Compound, Symmetry, System, Method, Remark, Result, experiment
Cd3Zn2Te5, Imm2, -, r2SCAN+D3(BJ)-ATM, -, calculated Eg (direct) 1.347 eV, "Zn0.40Cd0.60Te (alloy, F-43m): band gap = 1.84 eV (film, 4.5 K, exciton photoluminescence plus binding energy)"
Mg2Hg2SeS3, "Pm, No. 6", -, r2SCAN meta-GGA, -, calculated Eg 1.27 eV, -
HgIn4As4Se, R3m, -, HISS, -, calculated Eg (direct) 0.668 eV; directional harmonic mean hole mass ⟨1/mh*⟩⁻¹ 0.114 mₑ, -
MgHg4STe4, "I-4m2, No. 119", at 4.5 GPa, HSE06 hybrid DFT, -, calculated Eg (direct) 0.725 eV, -
rock-salt lead telluride, -, +0.75% uniaxial strain along [110], DSH, -, calculated Eg 0.94 eV, unstrained PbTe (Fm-3m): band gap = 0.3 eV (298 K)
Ta2VFeCo2, "C2/m, No. 12", -, DFT (PBEsol), -, mean atomic volume 12.8 Å^3/atom, -
HfSn3O8, "I-42m, No. 121", -, DFT (PBEsol), -, frequency of the highest optical mode at Γ in the computed cell 712.9 cm⁻¹, -
Rh2CuV, "Fm-3m, No. 225", on the lattice of Rh2CuPb, r2SCAN meta-GGA, -, average Fermi velocity 2.497 10⁵ m/s, -
MgHg2ZnSe4, "R3m, No. 160", -, PET-OMAD-S (machine-learned potential), -, frequency of the lowest Γ-point optical mode (negative values denote imaginary frequencies) 19.50 cm⁻¹, -
ScZn2SbO6, "R3, No. 146", "+3.6% uniaxial strain along [0001], other dimensions held", HSE06 hybrid DFT, -, calculated Eg (direct) 4.241 eV, -
Cd2Hg3S3Se2, Imm2, -, Stillinger-Weber (force field), -, frequency of the lowest Γ-point optical mode (negative values denote imaginary frequencies) 43.69 cm⁻¹, -
Ag2AuIn, P4/mmm, on the lattice of Pd2AuIn, HISS, without LO-TO splitting, highest-frequency Γ mode without LO–TO splitting 196 cm⁻¹, -
ZrNi5, "Cmmm, No. 65", -, OFR2, -, mean density of states in a window of roughly ±0.2 eV centred on EF 1.019 states/eV per atom, -
Au3NbTe4, "P-43m, No. 215", -1% biaxial strain in the (110) plane, r2SCAN meta-GGA, -, theoretical density 8.114 g cm⁻³; average nearest-neighbour interatomic distance 2.712 Å; min. Nb–1NN distance 2.722 Å; longest Nb bond length in the first coordination shell 2.723 Å; lattice strain Δd/d0 of the (110) planes 0.740 %, -
Sn3S2Se4, P-3m1, "+4.5% biaxial strain in the (0001) plane, other dimensions held", LDA (VWN), -, calculated Eg 0.49 eV, -
beta-WB, Cmcm, -2.4% uniaxial strain along [010], r2SCAN meta-GGA, -, unit cell dimension a 3.188 Å; lattice parameter b 8.255 Å; c-axis lattice parameter 3.117 Å; theoretical density 15.76 g cm⁻³; average nearest-neighbour interatomic distance 2.099 Å; min. B–1NN distance 1.869 Å, "WB (Cmcm): a = 3.135, b = 8.454, c = 3.066 Å (on the paper's own axes); unstrained WB (orthorhombic high-temperature form, Cmcm): density = 15.73 g/cm³"
Dion–Jacobson layered perovskite CsSr2Nb3O10, -, -, r2SCAN meta-GGA, -, unit cell dimension a 3.944 Å; c-axis lattice parameter 15.41 Å; theoretical density 5.174 g cm⁻³; average nearest-neighbour interatomic distance 2.084 Å, "a = 3.908, c = 15.414 Å (diffraction)"
SrMgZnAl2, "I-4m2, No. 119", -, r2SCAN+D3(BJ), doubtful: it includes the strain energy of another functional's geometry, formation energy -0.17 eV/atom, -
RbNaAsH, "P3m1, No. 156", -, DSH, -, calculated Eg (direct) 2.271 eV, -
Ba10CaLa, "I4/mmm, No. 139", -2% biaxial strain in the (100) plane, MACE-MPA-0 (machine-learned potential), -, frequency of the lowest Γ-point optical mode (negative values denote imaginary frequencies) 24.26 cm⁻¹, -
chalcopyrite magnesium silicon phosphide, -, -, MS-B86bl, -, formation energy -0.47 eV/atom, -
W2Cr3Si, Amm2, -, r2SCAN+rVV10, -, mean atomic volume 12.9 Å^3/atom, -
KSrTlCl6, "P312, No. 149", -, r2SCAN+D4, doubtful, directional harmonic mean hole mass ⟨1/mh*⟩⁻¹ 5.543 mₑ, -
ordered Si0.5Ge0.375Sn0.125, "P3m1, No. 156", -, r2SCAN meta-GGA, without LO-TO splitting, highest-frequency Γ mode without LO–TO splitting 464 cm⁻¹, -